* Mg2ScCu in F-43m, No. 216: MACE-MPA-0 (machine-learned potential) (remark: without LO-TO splitting) maximum zone-center phonon frequency (no LO-TO splitting) 276 cm⁻¹
* Ba2SnTe3 in C2/m: r²SCAN V/N 40.2 Å³ per atom
* alpha-germanium selenide, uniaxially strained by +0.5% along [010]: LDA E_strained − E_unstrained 0.106 meV per atom, uniaxial stress σ (positive in tension) 0.311 GPa
* SnGe3S4 in Pm, No. 6, under biaxial strain of +2.4% in the (001) plane, other dimensions fixed: GW (G0W0 from HSE06) calculated minimum direct energy gap 2.200 eV; vs experimental value: Ge0.75Sn0.25S (Pnma): smallest direct gap 1.43 eV (nanostructure, diffuse reflectance)
* cupric oxide in Pnma, No. 62: LDA DOS near EF (about ±0.4 eV) 0.575 states/eV per atom, highest phonon frequency at q = 0 for the cell used in the calculation 565.6 cm⁻¹
* SrNbSbO6 in Cm, No. 8: r²SCAN (remark: doubtful) hole effective mass mh* harmonically averaged over directions 3.976 m_0
* Cs2Zn2SnTe4 in C2/m, No. 12: GGA-PBEsol (remark: doubtful) mean clamped-ion dielectric constant 8.734, long-wavelength refractive index n∞ averaged over polarisation directions 2.955
* Na2ThP2 in P-3m1, No. 164: GGA-PBEsol ΔEf -0.83 eV per atom
* Ba4Au2AsP in P2/m, No. 10: PET-MAD-S 1.6 (machine-learned potential) min. optical phonon freq. at Γ (imag. as negative) 27.51 cm⁻¹, Tr(κL)/3 at 300 K 1.135 W/(m·K), lattice thermal conductivity (κxx + κyy + κzz)/3 at 300 K with one isotope per element 1.135 W/(m·K)
* CuMn2InS4 in I-42m: TASK calculated Eg 2.09 eV
* WIrRh2 in Cmcm, No. 63: optB86b-vdW V/N 14.3 Å³ per atom
* Nb7Au in P4/mmm, at 8 GPa: optPBE-vdW V/N 17.4 Å³ per atom
* TiCu2Al in Fm-3m, No. 225, uniaxially strained by +1.5% along [110]: LDA calculated Eg 0.00 eV
* YPtSb in F-43m: GGA-PBEsol calculated Eg 0.36 eV; vs experimental value: band gap 0.16 eV (high-temperature resistivity)
* Ta3Ir2In3 in P-62m: LDA DOS near EF (about ±0.2 eV) 0.532 states/eV per atom
* wurtzite zinc telluride in P63mc, No. 186, uniaxially strained by +1.5% along [0001]: DD-RSH-CAM calculated minimum direct energy gap 2.359 eV; vs experimental value: ZnTe (P63mc): band gap 2.3 eV (nanostructure, micro-photoluminescence of single nanowires at room temperature)
* chalcopyrite copper indium sulfide, (001) in-plane biaxial strain of +3%: r²SCAN V/N 21.6 Å³ per atom; vs experimental value: unstrained CuInS2 (I-42d): volume 21.20 Å³/atom (diffraction)
* CdZnSn2Sb4 in I-4, No. 82: HSE calculated Eg 0.28 eV
* GaAlSb2 in P-4m2, No. 115: mBEEF ΔEf -0.24 eV per atom
* PbMg3SeTe3 in Pmm2: HSE calculated minimum direct energy gap 2.474 eV
* Ag2TiSeTe2 in Cmc21, No. 36: PET-OMat-S (machine-learned potential) G_Hill 8.07 GPa, modulus of elasticity (Hill average) 22.62 GPa, Poisson's ratio (Voigt–Reuss–Hill average) 0.402, isotropic aggregate VP 2.986 km s⁻¹, polycrystalline transverse sound velocity 1.210 km s⁻¹, Debye temperature from elastic constants 131.2 K
* La2ZrTiGe2 in Immm, No. 71: r²SCAN density 6.378 g/cc, mean nearest-neighbour distance 2.924 angstrom, length of lattice vector a 4.118 angstrom, cell length b 4.325 angstrom, c 16.43 angstrom, average distance from the Ti site to its 8 nearest neighbors 2.888 angstrom
* Ni3In in Pm-3m: PBEsol+DMFT maximum long-time d-shell magnetic moment in the paramagnetic phase 0.199 Bohr magnetons, largest instantaneous d-shell magnetic moment 1.000 Bohr magnetons, m*/m_band 1.893
* Cu2CdSnSe2S2 in Fmm2, No. 42: GGA-PBEsol ΔEf -0.39 eV per atom